Simulation summary

compound & symmetry & system & theory & remark & result & measured \\
\hline
cubic TiBiO3 & Pm-3m & - & DFT (r2SCAN) & - & electronic density of states near the Fermi level (within about 0.2 eV) 0.444 states/eV per atom; DOS spin polarization near EF 14.20 %; maximum site-projected spin moment 0.203 μ_B & - \\
trigonal HfMoN2 & P-3m1 & - & DFT (PBEsol) & doubtful & electronic density of states near the Fermi level (within about 0.2 eV) 0.265 states/eV per atom & - \\
TiTaCAl & R3m & - & SCAN & - & electronic density of states near the Fermi level (within about 0.2 eV) 0.318 states/eV per atom; mean Fermi speed 3.820 10⁵ m/s & - \\
orthorhombic ordered Zr0.2Ti0.8N & Immm & at 3 GPa & r2SCAN+rVV10 & - & electronic density of states near the Fermi level (within about 0.2 eV) 0.381 states/eV per atom & - \\
trigonal Ni2In2Bi & P3m1 & - & DFT (r2SCAN) & - & electronic density of states near the Fermi level (within about 0.2 eV) 0.500 states/eV per atom & - \\
tetragonal Cu2FeGeS4 & I-42m & - & DFT (PBEsol) & - & electronic density of states near the Fermi level (within about 0.2 eV) 0.323 states/eV per atom; DOS spin polarization near EF -48.30 %; maximum site-projected spin moment 2.980 μ_B & ordered moment 3.5 μB (for Fe, give or take 0.3, at 4.2 K, by neutron diffraction, on a powder) \\
rhombohedral WSiC2 & R3m & - & DFT (PBE) & - & electronic density of states near the Fermi level (within about 0.2 eV) 0.396 states/eV per atom; mean Fermi speed 3.400 10⁵ m/s & - \\
hexagonal WTiSi2 & P-6m2 & - & PW91 & - & electronic density of states near the Fermi level (within about 0.2 eV) 0.456 states/eV per atom; mean Fermi speed 4.273 10⁵ m/s & - \\
TiSnSe4 & - & sheet, -1% in-plane biaxial strain & DFT (PBEsol) & - & electronic density of states near the Fermi level (within about 0.2 eV) 0.200 states/eV per atom; total energy per atom referenced to zero strain 2.367 meV per atom; average in-plane stress (tensile positive) -0.812 N/m & - \\
trigonal MgCd2GeO4 & P3m1 & - & DFT-LDA & - & electronic density of states near the Fermi level (within about 0.2 eV) 0.111 states/eV per atom & - \\
tetragonal Cr2Tl & I4/mmm & [001] axis strained by +1.5%, remaining dimensions unchanged & DFT (PBEsol) & - & electronic density of states near the Fermi level (within about 0.2 eV) 0.950 states/eV per atom; mean Fermi speed 2.937 10⁵ m/s; total energy per atom referenced to zero strain 1.519 meV per atom; σ_uniaxial (tensile > 0) 2.478 GPa & - \\
orthorhombic Fe2RuPd2Ni3 & Pmm2 & - & PW91 & - & electronic density of states near the Fermi level (within about 0.2 eV) 0.949 states/eV per atom; DOS spin polarization near EF -16.10 %; maximum site-projected spin moment 3.092 μ_B & - \\
cubic MgAuAl & F-43m & at the lattice parameters of LuAuAl & DFT (PBE) & - & electronic density of states near the Fermi level (within about 0.2 eV) 0.446 states/eV per atom; mean Fermi speed 9.504 10⁵ m/s & - \\
cubic LuIn3 & Pm-3m & -3.6% (001) biaxial strain, out-of-plane dimension fixed & DFT (PBEsol) & - & electronic density of states near the Fermi level (within about 0.2 eV) 0.427 states/eV per atom; total energy per atom referenced to zero strain 33.72 meV per atom; direction-averaged in-plane stress σip (positive for tension) -6.719 GPa & - \\
cubic Ag3SbTe4 & Pm-3m & - & rSCAN & doubtful & electronic density of states near the Fermi level (within about 0.2 eV) 0.447 states/eV per atom & - \\
trigonal MoS2 & P-3m1 & at the lattice parameters of MoSe2 & DFT-LDA & - & electronic density of states near the Fermi level (within about 0.2 eV) 0.435 states/eV per atom & - \\
orthorhombic W2Mo & Fmmm & +1.5% [100] uniaxial strain & DFT (PBE) & - & electronic density of states near the Fermi level (within about 0.2 eV) 0.525 states/eV per atom; total energy per atom referenced to zero strain 4.166 meV per atom; σ_uniaxial (tensile > 0) 5.462 GPa & - \\
hexagonal CaGa2 & P6_3/mmc & +2% (0001) biaxial strain, out-of-plane dimension fixed & DFT (r2SCAN) & - & electronic density of states near the Fermi level (within about 0.2 eV) 0.100 states/eV per atom; total energy per atom referenced to zero strain 8.123 meV per atom; direction-averaged in-plane stress σip (positive for tension) 2.898 GPa & - \\
cubic Zn3Sb2 & Pn-3m & - & AM05 & doubtful & electronic density of states near the Fermi level (within about 0.2 eV) 0.289 states/eV per atom & - \\
BiSbSe3 & R3m & at 4 GPa & DFT (PBEsol) & - & electronic density of states near the Fermi level (within about 0.2 eV) 0.187 states/eV per atom & - \\
Zr2Ti2NbN5 & C2/m & - & LDA (VWN) & - & electronic density of states near the Fermi level (within about 0.2 eV) 0.395 states/eV per atom & - \\
monoclinic PtNi3GeSi3 & Pm & (010) in-plane biaxial strain of +4.5% & WC & - & electronic density of states near the Fermi level (within about 0.2 eV) 0.351 states/eV per atom & - \\
rhombohedral ordered Hf0.2Zr0.4Ti0.4N & R-3m & -2% [0001] uniaxial strain & RPBE & - & electronic density of states near the Fermi level (within about 0.2 eV) 0.348 states/eV per atom & - \\
rock-salt HfC & Fm-3m & - & DFT (PBE) & - & electronic density of states near the Fermi level (within about 0.2 eV) 0.140 states/eV per atom; G_VRH 186.6 GPa; aggregate Young's modulus Y (VRH) 444.5 GPa; elastic tensor component C11 508.9 GPa; elastic tensor component C12 105.5 GPa; elastic tensor component C44 177.1 GPa & shear modulus 179 GPa (ceramic, 298 K, self-bonded sintered compact), Young's modulus 400 GPa (293 K), C11 500 GPa (B1 NaCl, 298 K), C12 114 GPa (B1 NaCl, 298 K), C44 180 GPa (B1 NaCl, 298 K) \\
hexagonal Ba2Ag2CSe & P-6m2 & - & LDA (VWN) & doubtful & electronic density of states near the Fermi level (within about 0.2 eV) 0.102 states/eV per atom & - \\
monoclinic CuCdZn2O4 & Pm & - & DFT (PBE) & - & electronic density of states near the Fermi level (within about 0.2 eV) 0.292 states/eV per atom; DOS spin polarization near EF -93.74 %; maximum site-projected spin moment 0.581 μ_B & - \\
rock-salt ZrS & - & - & DFT-LDA & doubtful & electronic density of states near the Fermi level (within about 0.2 eV) 0.676 states/eV per atom & - \\
CuBiO2 & P4mm & - & PBE+U & - & electronic density of states near the Fermi level (within about 0.2 eV) 0.156 states/eV per atom; mean Fermi speed 5.262 10⁵ m/s & - \\
WHfS2Te2 & P-6m2 & -0.5% biaxial strain in the (0001) plane & DFT-LDA & - & electronic density of states near the Fermi level (within about 0.2 eV) 0.407 states/eV per atom & - \\
cubic In & Pm-3m & - & DFT-LDA & - & electronic density of states near the Fermi level (within about 0.2 eV) 0.513 states/eV per atom; mean Fermi speed 13.72 10⁵ m/s; elastic tensor component C11 108.2 GPa; elastic tensor component C12 14.10 GPa; elastic tensor component C44 -5.11 GPa & - \\
rhombohedral Ni3Ag3Sn2 & R3m & at 20 GPa & DFT (PBEsol) & - & electronic density of states near the Fermi level (within about 0.2 eV) 0.429 states/eV per atom & - \\
D022 VNi3 & - & - & DFT-LDA & - & electronic density of states near the Fermi level (within about 0.2 eV) 0.644 states/eV per atom; mean Fermi speed 2.809 10⁵ m/s & - \\